With MACE-MPA-0+D3(BJ) (machine-learned potential), we obtain for MgTe [R-3m] (+1% biaxial strain in the (0001) plane) a mean atomic volume of 32.4 Å³/atom. Measurements on unstrained MgTe (P63mc) find a volume of 33.00 Å³/atom (diffraction). With DFT-PBEsol, we obtain for AsNaS<sub>2</sub> [R-3m, No. 166] a mean atomic volume of 19.7 Å³/atom. In the lab, AsNaS2 (P21/c) shows a volume of 23.13 Å³/atom (diffraction). With MS0, we obtain for Li2RaPbSe4 [I-42m, #121] a mean atomic volume of 28.8 Å³/atom. With DFT-HSE06, we obtain for PdCd [Pm-3m] a mean atomic volume of 17.2 Å³/atom. Measurements on PdCd (P4/mmm) find a volume of 16.64 Å³/atom (diffraction). With DFT-PBEsol, we obtain for MoV [Pm-3m, No. 221] a mean atomic volume of 14.0 Å³/atom. With DFT-PBEsol, we obtain for MoVZr [P3m1, No. 156] a mean atomic volume of 16.5 Å³/atom. With r2SCAN+SOC, we obtain for AgSbSn [Amm2, No. 38] a mean atomic volume of 24.4 Å³/atom. Calculations on CsRb<sub>3</sub>Se<sub>2</sub> [P-4m2, No. 115] with DFT-PBEsol yield a mean atomic volume of 43.5 Å³/atom. With PET-OMAD-S (machine-learned potential), we obtain for CaSbZr [P4/nmm, No. 129] a mean atomic volume of 25.7 Å³/atom. Calculations on BeO2 [Pa-3] with DFT-PBEsol yield a mean atomic volume of 6.5 Å³/atom. Calculations on SrHgSi [P63/mmc] (+2.4% uniaxial strain along [0001]) with DFT-r2SCAN yield a mean atomic volume of 26.6 Å³/atom. With AM05, we obtain for ordered Rb0.75K0.25H [#65] a mean atomic volume of 26.3 Å³/atom. With DFT-PBEsol, we obtain for BaCaIP [R3m, No. 160] a mean atomic volume of 33.4 Å³/atom. Calculations on Se [C2/m, No. 12] (under an applied pressure of 1 GPa) with PET-OMat-S+D3(BJ) (machine-learned potential) yield a mean atomic volume of 25.6 Å³/atom. As measured, Se (P21/c) at ambient pressure has a volume of 29.25 Å³/atom (150 K, diffraction). With r2SCAN+D3(BJ), we obtain for LuSbI6 [C2, no. 5] (+1% equibiaxial strain in (001)) a mean atomic volume of 42.6 Å³/atom. Calculations on Cu<sub>2</sub>O<sub>2</sub>Sr [I4<sub>1</sub>/amd, No. 141] ((001) in-plane biaxial strain of +1%) with rigid-ion Morse (force field) (remark: doubtful: it relaxed to a cell whose proportions differ from the given one's by over 8%) yield a mean atomic volume of 13.9 Å³/atom. With PET-OMAD-S (machine-learned potential), we obtain for t-HfO<sub>2</sub> a mean atomic volume of 10.9 Å³/atom. Measurements on HfO2 (P21/c) find a volume of 11.53 Å³/atom (diffraction). With DFT-HSE06, we obtain for AgGa<sub>2</sub>NaTe<sub>4</sub> [I-4, No. 82] ((001) in-plane biaxial strain of -1.5%) a mean atomic volume of 32.4 Å³/atom. With PET-OMAD-S (machine-learned potential), we obtain for BaAuAl6 [P4/mmm] a mean atomic volume of 20.9 Å³/atom. Calculations on LuSi [Cmcm, No. 63] with MACE-MPA-0 (machine-learned potential) yield a mean atomic volume of 20.5 Å³/atom. Calculations on Ge<sub>4</sub>Sc<sub>3</sub>Y [Cm, No. 8] with AM05 yield a mean atomic volume of 19.6 Å³/atom. Calculations on CdMg<sub>3</sub>Se<sub>4</sub> [Pmm2, No. 25] with SG4 yield a mean atomic volume of 26.6 Å³/atom. With DFT-r2SCAN, we obtain for Ge<sub>2</sub>HfMo [Imm2, No. 44] a mean atomic volume of 18.2 Å³/atom. With PET-OMAD-S (machine-learned potential), we obtain for AuBaZn<sub>2</sub> [R3m, No. 160] a mean atomic volume of 24.2 Å³/atom.